Crystal & Symmetry & Case & Theory & Remark & Result & expt. \\
\hline
TiMoSi2 & P21/m & (010) surface, 4.0 Å film & DFT (PBEsol) & - & electron work function 4.36 eV & - \\
ZrP2 & Pnma & - & DFT (PBEsol) & - & a 6.419 Å; unit cell dimension b 3.476 Å; cell length c 8.724 Å; ρ_calc 5.227 g/cm3; average nearest-neighbor distance 2.579 Å; shortest nearest-neighbor distance 2.363 Å & a = 6.505, b = 3.517, c = 8.757 Å (diffraction, on the paper's own axes), density 5.098 g/cm³ (X-ray) \\
MgIn2TiN4 & P-6m2 & - & PET-OMat-S (machine-learned potential) & - & C44 75.52 GPa; Voigt-Reuss-Hill Poisson ratio ν_VRH 0.348; polycrystalline longitudinal sound velocity 6.044 km s⁻¹; S-wave velocity of the polycrystalline material 2.917 km s⁻¹; Debye temperature from elastic constants 408.6 K & - \\
TiNbMn3Fe & Cmc2_1 & - & PET-OMat-S (machine-learned potential) & - & V/N 12.8 Å³ per atom & - \\
TiNiSi & F-43m & (110)-oriented surface, film thickness 3.9 Å & DFT (PBEsol) & - & ionisation energy 4.18 eV & - \\
scheelite-type AgReO4 & - & (001)-oriented surface, film thickness 5.8 Å & DFT (PBEsol) & - & theoretical lowest direct bandgap 1.998 eV & - \\
güggenite (MgCu2O3) & - & (100)-oriented surface, film thickness 8.0 Å & DFT (PBEsol) & - & average nearest-neighbor distance 1.885 Å; film thickness (nucleus to nucleus) 6.174 Å; shortest nearest-neighbor distance 1.811 Å & - \\
GaAl2As3 & I-4m2 & (100)-oriented surface, film thickness 4.1 Å & revPBE & - & theoretical band gap 1.91 eV & - \\
SnSiO4 & I4_1md & - & DFT (r2SCAN) & - & theoretical band gap 3.30 eV & - \\
Hg3SI & Pm-3m & - & DFT (r2SCAN) & doubtful & density of states within about 0.4 eV of the Fermi energy 0.306 states/eV per atom & - \\
MgO & - & (001)-oriented surface, film thickness 12.6 Å & MACE-MPA-0 (machine-learned potential) & - & surface energy 0.70 J/m^2 & surface energy 1.2 J/m² ((001) face, extrapolated to 0 K) \\
Pb2SSe & R-3m & - & WC & doubtful: it includes the strain energy of another functional's geometry & ΔE_f -0.54 eV/atom & - \\
ZnTe & - & (110)-oriented surface, film thickness 6.5 Å & DFT (PBE) & - & conduction band minimum below the vacuum level 3.56 eV & ZnTe (F-43m): electron affinity 3.53 eV \\
HfO2 & P42/nmc & (100) surface, 7.2 Å film & HSE06@PBE & - & ionisation energy 7.06 eV & - \\
W2MoSi6 & - & slab cut parallel to the (001) plane, approximately 10 Å in thickness, {100}-oriented in the parent tetragonal frame, tantalum in place of the outermost tungsten & DFT (PBEsol) & - & theoretical band gap 0.00 eV & - \\
TiSnS4 & P2/m & 2D sheet, 1 layer thick & PBE+D3(BJ) & - & cleavage energy E_cl 0.40 J/m^2 & - \\
NbW3 & Fm-3m & - & PET-MAD-S 1.6 (machine-learned potential) & - & ΔE_f -0.04 eV/atom & - \\
ZrSiC2 & P6_3mc & - & hybrid DFT (HSE06) & - & theoretical largest E_g near the Fermi energy 1.575 eV; theoretical highest occupied to lowest unoccupied eigenvalue gap 1.575 eV & - \\
BaSrTiSnO6 & Pmmm & - & DFT (PBEsol) & doubtful: the cell and its end members may not have kept one structure & excess enthalpy over a mechanical mixture of P4/mmm Ba2TiSnO6 and P4/mmm Sr2TiSnO6 2.418 meV per atom & - \\
WTi3O8 & Cmmm & Ta_Ti (site 1 of 2), 1 out of 6 & WC & - & density of states within about 0.4 eV of the Fermi energy 0.495 states/eV per atom & - \\
In4AlAs5 & R3m & - & DFT (PBE) & - & a 4.311 Å; cell length c 52.83 Å & - \\
Sc3InN4 & Cmmm & Ge substituting for N (next to 2 In and 4 Sc), 1 in 16 & SevenNet-0 (machine-learned potential) & - & ΔE_sub 5.21 eV & - \\
B20 CoSi & P2_13 & neutral V_Co, 32-atom host supercell, Co-rich regime & DFT-LDA & doubtful: it includes the strain energy of another functional's geometry & formation energy E_f 1.73 eV & - \\
CsLi2AuS2 & C2/m & - & PET-OMat-S (machine-learned potential) & - & V/N 32.6 Å³ per atom & - \\
GdCo3Ni2 & Cmmm & - & DFT (PBEsol) & not the ground state; doubtful: the cell and its end members may not have kept one structure & excess enthalpy over a mechanical mixture of P6/mmm GdNi5 and P6/mmm GdCo5 27.63 meV per atom & - \\
Ba4Hf2Zr2S11O & I4/mmm & - & DFT (PBE) & - & ρ_calc 4.892 g/cm3; average nearest-neighbor distance 2.588 Å; a 10.08 Å; cell length c 9.736 Å; mean O–neighbor distance (2 nearest neighbors) 2.011 Å; mean S–neighbor distance (2 nearest neighbors) 2.542 Å & - \\
ScAg2 & - & slab cut parallel to the (001) plane, thickness ≈ 14 Å, Au substituted for the outermost Ag & DFT (PBE) & - & density of states within about 0.2 eV of the Fermi energy 0.715 states/eV per atom & - \\
AuCuSn2 & P-3m1 & (10-10) surface, 3.7 Å film & PBE+D3 & doubtful: it includes the strain energy of another functional's geometry & surface energy 0.88 J/m^2 & - \\
cubic TlI & - & neutral I_i, supercell of 32 atoms & DFT (PBEsol) & doubtful & M_tot per cell 0.331 μ_B; largest single-site spin moment (m_max) 0.076 μ_B & - \\
2H-WSSe & - & 2D sheet, 1 layer thick & hybrid DFT (HSE06) & - & theoretical band gap 2.40 eV & WSSe (P3m1): optical gap 1.9 eV (film, 1 layer, 0 K, photoluminescence) \\
Rh$_{2}$Bi & Fm$\bar{3}$m, no. 225 & Al incorporated on the Bi sublattice, 1 in 8 & DFT (r2SCAN) & - & a 6.113 Å; doped-site bond distance d_avg, averaged over the 8 nearest neighbours 2.510 Å; volume change per atom -2.550 % & - \\
CoNiAl5 & Cm & (010) surface, 7.0 Å film & DFT (PBEsol) & - & surface energy 1.39 J/m^2 & - \\